Simulation summary

crystal & space group & system & functional & remark & result & experiment \\
\hline
TiNbSi4 & F222 & +0.5% biaxial strain in the (100) plane & PBEsol & - & a 4.769 Å; cell parameter along the b axis 8.285 Å; lattice parameter c 8.627 Å; theoretical density 4.932 g/cm³; average nearest-neighbour interatomic distance 2.544 Å; d$_{min}$(Nb–first shell) 2.585 Å & - \\
zincblende tin carbide & #216 & - & PBEsol & - & electron effective mass 0.08 m_0 & - \\
ordered Mg$_{0.25}$Zn$_{0.75}$O & #156 & under biaxial strain of +3% in the (0001) plane & rigid-ion Morse (force field) & - & average volume per atom 11.7 Å3/atom & - \\
PbSi2C2Sn & Imm2 & - & r2SCAN & - & theoretical density 6.461 g/cm³; average nearest-neighbour interatomic distance 2.239 Å; a 3.163 Å; cell parameter along the b axis 12.10 Å; lattice parameter c 5.453 Å; mean distance d$_{avg}$ of the 2 nearest atoms from the Pb site 2.933 Å & - \\
MoSe$_4$Zr & #187 & - & GFN1-xTB (tight binding) & doubtful: it relaxed to a cell whose proportions differ from the given one's by over 8% & average volume per atom 22.0 Å3/atom & - \\
trigonal TaReS2Se2 & No. 156 & - & SevenNet-l3i5 (machine-learned potential) & doubtful: it includes the strain energy of another functional's geometry & heat of formation -0.53 eV per atom & - \\
YAuS2O8 & Amm2 & at 10 GPa & LDA & - & a 6.597 Å; cell parameter along the b axis 6.591 Å; lattice parameter c 6.120 Å; theoretical density 5.965 g/cm³; average nearest-neighbour interatomic distance 1.589 Å; mean distance d$_{avg}$ of the 6 nearest atoms from the Au site 2.331 Å & - \\
Hf3TiW8 & R3m & -1.6% uniaxial strain along [0001] & PBE & - & average strain perpendicular to the loading direction 0.492 % & - \\
orthorhombic perovskite barium titanate & - & under biaxial strain of +1.2% in the (100) plane & r2SCAN & - & calculated band gap 2.66 eV & unstrained BaTiO3 (P4mm): band gap = 3.2 eV \\
B$_2$FeNi & #74 & under biaxial strain of +3% in the (001) plane & LDA & - & mean density of states in a window of roughly ±0.2 eV centred on E$_F$ 0.538 states/eV per atom; spin polarization near the Fermi level -40.21 %; highest spin moment of any atom 0.713 μB & - \\
In3GaSe4 & P3m1 & -3% biaxial strain in the (0001) plane & PBE+D3(BJ) & - & calculated band gap 0.88 eV & - \\
Ga$_2$MnTi & #65 & - & SevenNet-l3i5 (machine-learned potential) & without LO-TO splitting & highest phonon wavenumber at q = 0 (without LO–TO splitting) 274 cm⁻¹ & - \\
ordered In$_{0.5}$Ga$_{0.5}$ClBr & #12 & under biaxial strain of +2% in the (100) plane & rev-vdW-DF2 & - & average volume per atom 27.6 Å3/atom & - \\
Fe$_6$Ge$_6$Hf & #191 & ferromagnetic (0001) sheets with alternating magnetization & PBEsol & - & magnetic moment 0.00 μB per atom & - \\
TiSiC2 & P63mc & -3% uniaxial strain along [0001] & PBE & - & a 3.214 Å; lattice parameter c 10.40 Å; theoretical density 3.569 g/cm³; average nearest-neighbour interatomic distance 1.923 Å; d$_{min}$(Ti–first shell) 1.996 Å; maximum first-shell Ti–neighbour separation r$_{max}$ 2.039 Å & - \\
AlH$_6$La & #166 & biaxially strained by +1% in the (0001) plane, cell otherwise fixed & rSCAN & - & energy difference ΔE with respect to the unstrained lattice 0.273 meV per atom; average in-plane stress (σ$_{xx}$ + σ$_{yy}$)/2 (tensile > 0) 1.590 GPa & - \\